Simulation summary

In the lab, Fe3Si (Fm-3m) shows a saturation moment per atom of 1.2 μB (saturation magnetization).
Task: estimate the DFT (PBEsol) result for triiron silicide in Pm-3m.
Answer: total magnetic moment per atom 1.5 μB/atom